Calculated properties

PBE predicts that Mn<sub>3</sub>Co<sub>3</sub>AsP<sub>2</sub> in P-62m has a density of states N(E) averaged over approximately E<sub>F</sub> ± 0.4 eV of 0.605 states/eV per atom, a spin polarization around the Fermi energy of -32.50 % and a maximum spin magnetic moment on a single atom of 2.843 μ_B.

HSE06@PBE gives the (11-20) facet of SnGeSe<sub>2</sub> in R3m (4.1 Å thick film) a calculated bandgap of 1.62 eV.

r²SCAN+rVV10 predicts that neutral H in an interstitial position (H<sub>i</sub>) in tetragonal germanium dioxide (24-atom supercell, O-rich conditions) (remark: doubtful: it includes the strain energy of another functional's geometry) has an E<sub>form</sub> of 2.33 eV.

WC gives the (001) facet of K<sub>2</sub>Au<sub>2</sub>GeSe<sub>4</sub> in Fddd (11.8 Å thick film) an ionisation energy of 4.74 eV.

When Y2O3 (Ia-3) is measured, the volume is 14.90 Å³/atom (295 K, diffraction). LDA gives Y<sub>2</sub>O<sub>3</sub> (yttrium oxide) in R-3c a volume per atom of 13.8 Å3/atom.

LDA gives a sheet of TaZrS4 in P2/m (4 layers) a density of states N(E) averaged over approximately E<sub>F</sub> ± 0.2 eV of 0.373 states/eV per atom.

SevenNet-l3i5+D3(BJ) (machine-learned potential) predicts that Ag2Bi2TeSCl4 in Amm2 has a formation enthalpy of -0.65 eV atom⁻¹.

rev-vdW-DF2 predicts that a sheet of GeSb<sub>2</sub>STe<sub>3</sub> in R3m (number of layers: 2) has a cleavage energy E<sub>cl</sub> of 0.49 J/m^2.

WC predicts that the (010) facet of TaNbWC<sub>3</sub> in Imm2 (8.9 Å thick film) (remark: doubtful: it includes the strain energy of another functional's geometry) has a surface energy of 1.77 J/m^2.

PBE predicts that RhCo in P-6m2 has a lattice parameter along the a axis of 2.659 Å, a unit-cell parameter c of 4.202 Å, a density of 10.44 g cm⁻³, a mean nearest-neighbor separation of 2.602 Å and a shortest interatomic distance d<sub>min</sub> of 2.602 Å.

PBE gives the (010) facet of LiCoF<sub>4</sub> in P2<sub>1</sub>/c (4.8 Å thick film) (remark: not the ground state) a net magnetic moment μ of 0.67 μB per atom.

PBE predicts that a neutral C vacancy (VC) (site 2 of 2) in 4H-silicon carbide (32 atoms per supercell) has an average outward movement of the atoms coordinating the defect site of -0.001 Å and a maximum displacement of a host atom from its unrelaxed position of 0.091 Å.